Computed values

compound; symmetry; system; functional; remark; result; experimental value
Na6O8SnW; P2; -; optB88-vdW; doubtful: it includes the strain energy of another functional's geometry; ΔE_f -2.10 eV per atom; -
O5V2; C2/c; using the Nb2O5 cell parameters; LAK; -; calculated direct band gap 2.478 eV; unstrained O5V2 (Pmmn): smallest direct gap 2.3 eV (powder, diffuse reflectance)
ordered Cd0.2Hg0.2Zn0.6Te; Cm; +1% [001] uniaxial strain; PBE+D4; -; calculated energy band gap 0.50 eV; -
S2W; P42/mnm; -; r2SCAN meta-GGA; doubtful: it includes the strain energy of another functional's geometry; ΔE_f -0.50 eV per atom; S2W (hexagonal, P63/mmc): formation enthalpy -259.4 kJ/mol, or -0.8962 eV/atom (298 K)
Cu4NiPdSn2; Pmm2; (001) in-plane biaxial strain of -3%; DFT (PBEsol); -; "a-axis length 4.185 angstrom; b lattice parameter 5.233 angstrom; c-axis lattice parameter 4.973 angstrom; density 10.01 g cm⁻³; average nearest-neighbor distance 2.557 angstrom; distance from Pd to its farthest first-shell neighbor 2.972 angstrom"; -
SiO2; C2221; -3% biaxial strain in the (100) plane; MACE-MPA-0 (machine-learned potential); -; "E_strain 8.640 meV per atom; average in-plane stress (tensile positive) -2.978 GPa"; -
As3Ga2In4P3; Cm; [001] axis strained by -2.25%, remaining dimensions unchanged; DFT (PBEsol); -; calculated energy band gap 0.29 eV; -
ordered TiS0.25Se1.25Te0.5; Pm; -; DFT (PBE); -; near-Fermi-level density of states (DOS, window half-width ≈ 0.4 eV) 0.587 states/eV per atom; -
BaNb2O6Pb; P4/mmm; P4/mmm ordering, 33% unlike pairs; DFT-LDA; doubtful: it includes the strain energy of another functional's geometry; ΔE relative to the Fm-3m configuration 4.086 meV per atom; -
NbO5Ta; Pm; at a pressure of 4.5 GPa; DFT (PBEsol); -; calculated direct band gap 2.698 eV; -
LaLuO3; P3m1; +2% equibiaxial strain in (0001), other strain components zero; HSE06@PBE; -; calculated direct band gap 5.985 eV; LaLuO3 (Pnma): optical gap 5.6 eV (at an unstated temperature, on a single crystal)
CuGaO2; R3m; -; revPBE; -; calculated energy band gap 0.00 eV; CuGaO2 (delafossite): optical gap 3.6 eV (direct absorption edge)